DFT results

N12 run on SiTiV in P4/nmm finished: DOS within ~0.2 eV of E_F = 0.543 states/eV per atom
rVV10 run on Zr3SSe5 in P3m1, +1% biaxial strain in the (0001) plane finished: frequency of the lowest Γ-point optical mode (negative values denote imaginary frequencies) = 21.21 1/cm
r²SCAN run on SZn in P6₃mc, (0001) biaxial strain, ε_∥ = +3%, ε_⊥ = 0 (remark: without LO-TO splitting) finished: highest-frequency Γ mode without LO–TO splitting = 325 1/cm [experimental value: unstrained SZn (F-43m): highest zone-centre phonon 278 cm⁻¹ (at 16 K, by Raman scattering)]
TPSS run on Hf₂OSn₂ in P-3m1 finished: volume = 20 Å³/atom